DFT results

Within rev-vdW-DF2, GaTeCl (space group Pnnm) is found to have an atomic volume of 28.9 Å^3/atom. When it is measured, the volume is 28.80 Å³/atom (diffraction).

Within r²SCAN, Pd2SbSc (space group #225) is found to have a heat of formation of -0.85 eV per atom.

Within the Wannier-Mott model (on r2SCAN's masses and permittivity), CaCl6Sr2 (space group #189) is found to have an E_b (Wannier-Mott) of 0.535 eV and an exciton radius in the hydrogenic Wannier-Mott model of 4.2 Å.

Within r2SCAN+rVV10, Se3Si4 (space group #148) is found to have a theoretical Kane parameter E_p for the transition across the lowest direct bandgap of 0.48 eV and a theoretical absorption onset relative to the band gap of 0.32 eV.

Heusler Au2InY was studied in r²SCAN, where its hyperbolic bandwidth equals 0.00 eV, its chroma C* equals 20, its L* colour parameter equals 89, its a* (+ red, − green) equals -4, its b* (yellowness/blueness) equals 19 and its lowest of the three principal plasma energies equals 6.39 eV.

Within r²SCAN, NiSbY (space group #216) is found to have an atomic volume of 21.1 Å^3/atom. As measured, it has a volume of 20.96 Å³/atom (diffraction).

NiPd2Te6 (space group P-3m1) (wavelength: 633, thickness: 10) was studied in r2SCAN+rVV10, from the optical spectrum, where its Drude plasma energy ħω_p equals 4.96 eV.

Within r²SCAN, Ca5GaZn4 (space group #123) is found to have a magnetic moment of 0.00 Bohr magnetons per atom.

Within r²SCAN, NbPdZn2 (space group Fm-3m) (wavelength: 633, thickness: 10) is found to have a chroma C* of 10, a solar absorptance α_s (flat surface) of 50 %, a visible light transmittance of a film 10 nm thick of 23 %, a hyperbolic bandwidth of 0.00 eV, a difference in %R between polarizations (λ = 633 nm) of 0 points and a volume-normalized absorption cross-section of a small spherical particle in water, averaged over λ = 400–700 nm of 16.0 μm² per μm³.

CrSb2S4I (space group C2/m) was studied in r2SCAN+rVV10, where its heat of formation equals -0.54 eV per atom.

Within r²SCAN, PtO2 (space group C2/m) is found to have a heat of formation of -0.58 eV per atom. In the lab, PtO2 (phase not stated) shows a formation enthalpy of -133.3 kJ/mol.

Within r²SCAN, CaIn4P4 (space group P-3m1) is found to have a theoretical direct gap E_g^dir of 0.86 eV.

YCoGe2 (space group Cmcm) was studied in r²SCAN, where its heat of formation equals -0.61 eV per atom.

As3KO6Sn (space group #146) was studied in r²SCAN, where its electron density-of-states effective mass equals 2.74 m_0, its minimum directional electron effective mass equals 1.04 m_0, its electron effective mass in the heaviest direction equals 1.34 m_0, its splitting between the lowest and next conduction bands at the conduction band minimum equals 0.67 eV, its hole DOS mass equals 15.02 m_0 and its effective hole mass m_h* along the direction of smallest mass equals 3.41 m_0.

S11Ta2Tl4 (space group #2) was studied in r2SCAN+rVV10, where its volumetric mass density equals 5.88 g/cm³, its E_hull (compound itself excluded from the hull) equals -12 meV atom⁻¹ and its cohesive energy of the solid equals 4.19 eV per atom.

Within r2SCAN+rVV10, LaH (space group Fm-3m) is found to have an ω_p (maximum over directions) of 4.13 eV and a range of the plasma energy ħω_p over all directions (highest minus lowest) of 0.00 eV.

Within r2SCAN+rVV10, CuGaS2 (space group P21/m) is found to have a magnetic moment of 0.00 Bohr magnetons per atom.

Within r2SCAN+rVV10, RbCd4Sb3 (space group P4/mmm) is found to have an atomic volume of 30.9 Å^3/atom.

Within PBEsol, AlAu2Ti2 (space group #139) is found to have an atomic volume of 16.3 Å^3/atom.

BeLuMn3Si (space group #187) was studied in r²SCAN, where its largest local moment equals 3.20 μB, its magnetization equals 0.00 T, its magnitude of the spin polarization at the Fermi level equals 0.0 % and its energy change from FM to the most stable non-FM ordering equals -110.8 meV per magnetic atom.

AuCu3-type Sn3Y was studied in anisotropic Eliashberg theory in PBEsol, where its critical temperature within the anisotropic Migdal–Eliashberg formalism equals 5.4 K.

Within r²SCAN, O2RbTl (space group #166) is found to have a high-frequency dielectric constant ε_∞ (r2SCAN) of 4.67.

Within derived from a calculation of masses (PBEsol's bands fitted to HSE06's, with spin-orbit coupling), TlCl (space group Cmcm) is found to have a limited conduction-band DOS effective mass from HSE06 of 0.56 m_0.

Within PBEsol, for the best-conducting or the mean polarisation, SbSnTe (space group #164) (wavelength: 300, thickness: 10) is found to have a lowest plasmon energy (best-conducting or mean polarization) of 15.00 eV.

Within r²SCAN, Li2Pb2Te3 (space group #166) is found to have a volumetric mass density of 6.39 g/cm³, an E_hull (compound itself excluded from the hull) of 18 meV atom⁻¹ and a cohesive energy of the solid of 3.01 eV per atom.

Al2O4 (space group #12) was studied in HSE06, where its static ε_r equals 7.0.

Within r2SCAN+rVV10 with independent particles and HSE06's gap, where absorption reaches 1 per μm, K2S2 (potassium disulfide) (space group #189) (remark: by direct transitions alone, 1.55 eV above the indirect gap) is found to have a photon energy at which the absorption coefficient reaches 1 μm⁻¹ of 4.12 eV.

WSCl4 (tungsten thiotetrachloride) (space group #2) was studied in r2SCAN+D4, where its volumetric mass density equals 3.75 g/cm³ and its E_hull (compound itself excluded from the hull) equals -4 meV atom⁻¹. In experiments on WSCl4 (P-1), the density is 3.76 g/cm³ (single crystal, X-ray density, X-ray diffraction).

CuBe3 (space group I4/mmm) was studied in r²SCAN, where its volumetric mass density equals 4.29 g/cm³, its E_hull (compound itself excluded from the hull) equals 58 meV atom⁻¹ and its D(E_F) equals 0.16 per eV per atom.

AgAsS2 (space group C2/c) was studied in r2SCAN+rVV10, where its magnetic moment equals 0.00 Bohr magnetons per atom.

I3K2NaO9 (space group #158) was studied in r²SCAN, where its atomic volume equals 17.4 Å^3/atom.

Within r²SCAN, C2ReTa (space group #187) is found to have a volumetric mass density of 15.28 g/cm³, an E_hull (compound itself excluded from the hull) of 150 meV atom⁻¹, a cohesive energy of the solid of 7.91 eV per atom and a D(E_F) of 0.09 per eV per atom.